Computed values

According to HSE06, Li substituting for Cd in CdAs2 (I4122) (sublattice concentration 1/8) has a theoretical widest gap near the Fermi level of 1.115 eV and a theoretical gap between filled and empty levels of 0.000 eV. Experiment gives undoped CdAs2 (I4122) a band gap of 1.0 eV (298 K). At the GW (G0W0@r2SCAN) level, P substituting for Mg (site 1 of 2) in β-MgMoO4 (C2/m) (25% P substitution) shows a theoretical widest gap near the Fermi level of 2.720 eV and a theoretical gap between filled and empty levels of 2.720 eV. As measured, MgMoO4 (C2/m) has an optical gap of 4.97 eV (the energy at which the edge's Urbach tails converge, from 100 to 500 K, by optical absorption, on a single crystal). At the vdW-DF3-opt1 level, S substituting for O in Sr3AlO4H (I4/mcm) (sublattice concentration 1/16) shows a theoretical widest gap near the Fermi level of 3.981 eV and a theoretical gap between filled and empty levels of 3.981 eV. At the TM level, rhombohedral perovskite BiAlO3 shows a theoretical widest gap near the Fermi level of 3.082 eV and a theoretical gap between filled and empty levels of 3.082 eV.